Crystal  Symmetry  System  Method  Result  lab value
rhombohedral Ca3 Co1 Fe1 O6  R3̄c  -  PBE+U  formation energy -2.4 eV/atom  -
antiperovskite Cr₃GaN  -  -1.2% (001) biaxial strain  SevenNet-0 (machine-learned potential)  lowest ω_opt(Γ) (< 0 if imaginary) 51.96 cm⁻¹  -
monoclinic Cd6 Mg2 S3 Se5  Cm  -2% (001) biaxial strain  PBE  volume 27 Å³ per atom  -
orthorhombic Ge1 O8 Si3  Pmmm  -  LDA  computed band gap 3.9 eV  -
orthorhombic Ge1 O8 Si1 Ti2  Immm  +1% (001) biaxial strain  r²SCAN  unit-cell parameter a 5.744 Å; b-axis length 6.370 Å; c-axis length 6.329 Å; ρ 4.652 g cm⁻³; mean NN distance 1.856 Å; shortest bond length from Ge to its first coordination sphere 1.895 Å  -
trigonal Al1 B1 Ga2 P4  P3m1  -  r²SCAN  effective mass of electrons 0.23 mₑ  -
L10 FePt  -  -  EAM (force field)  lowest ω_opt(Γ) (< 0 if imaginary) 160.7 cm⁻¹  -
orthorhombic Ge1 O3 Sn1  Amm2  -  RPBE  harmonic average of the effective mass of holes over crystal directions 1.798 mₑ  -
orthorhombic Nb1 O6 Sc1 Sr2  Amm2  -  PBEsol0  computed band gap 3.6 eV  -
monoclinic Ba1 C1 Cl1 N1 Te1  P2₁/m  -1.2% (100) biaxial strain  PBE  unit-cell parameter a 6.097 Å; b-axis length 4.601 Å; c-axis length 10.13 Å; ρ 3.867 g cm⁻³; mean NN distance 2.078 Å; shortest bond length from C to its first coordination sphere 1.183 Å  -
baddeleyite-type HfO₂  -  -  PBE0  computed direct gap Eg,dir 6.518 eV  smallest direct gap = 5.61 eV (monoclinic, powder, 300 K, diffuse reflectance)
trigonal Ir2 Sn2 Tl1  P3̄m1  -  PBEsol  ρ 13.76 g cm⁻³; mean NN distance 2.696 Å; unit-cell parameter a 4.573 Å; c-axis length 5.508 Å; ⟨d⟩ from the Sn site to its 5 NNs 2.776 Å  -
orthorhombic C1 Ge2 Si5  Pmm2  -  PBE+rVV10L  average DOS within approximately ±0.2 eV of the Fermi level 0.048 states/eV per atom  -
WSSe  -  sheet, -2% biaxial strain in its plane  PET-OMat-S (machine-learned potential)  E(ε) − E(0) 12.24 meV per atom; mean in-plane stress (σxx + σyy)/2 (negative in compression) -3.326 N/m  -
4H-GeC  P63mc  started as P63mc  r²SCAN  ρ 5.892 g cm⁻³; mean NN distance 1.977 Å; unit-cell parameter a 3.227 Å; c-axis length 10.58 Å; shortest interatomic distance involving Ge 1.976 Å  -
InSbSTe2  -  sheet  PBE  computed band gap 0.3 eV  -